Q: What does DFT (PBEsol) give for RbH [P63/mmc] (remark: without LO-TO splitting)?
A: The highest-frequency Γ mode without LO–TO splitting is 761 1/cm.

Task: estimate the rVV10 result for GeSe [Pmmn].
Answer: volumetric mass density 5.171 g/cm3, average nearest-neighbour interatomic distance 2.691 Å, lattice parameter along the a axis 4.018 Å, b lattice parameter 5.780 Å, c 4.193 Å and average distance from the Se site to its 3 nearest neighbors 2.759 Å
As measured, GeSe (orthorhombic, Pnma) has a density of 5.52 g/cm³.

Task: estimate the r2SCAN+SOC result for LaS2 [Immm].
Answer: volume 26.7 Å3/atom
In the lab, LaS2 (Pnma) shows a volume of 22.93 Å³/atom (diffraction).

Q: What does DFT (PBEsol) give for YScIn2N4 [C2/m]?
A: The ε(0) is 48.5.

Q: What does DFT (PBEsol) give for Ba2MnH7 [Cm]?
A: The transverse sound velocity v_t of the polycrystalline aggregate is 1.620 km/s and the Debye temperature (elastic) is 233.0 K.

Task: estimate the DFT (PBEsol) result for Cs3TlF4 [R3m] (+2% biaxial strain in the (0001) plane) (remark: without LO-TO splitting).
Answer: highest-frequency Γ mode without LO–TO splitting 208 1/cm

Task: estimate the DFT-LDA result for TiW [P4/nmm].
Answer: volume 15.5 Å3/atom

Task: estimate the r2SCANh result for ordered Mg0.75Cd0.25Te [P-43m].
Answer: theoretical direct band gap 2.903 eV
As measured, Mg0.75Cd0.25Te (alloy, F-43m) has a band gap of 2.8 eV (film).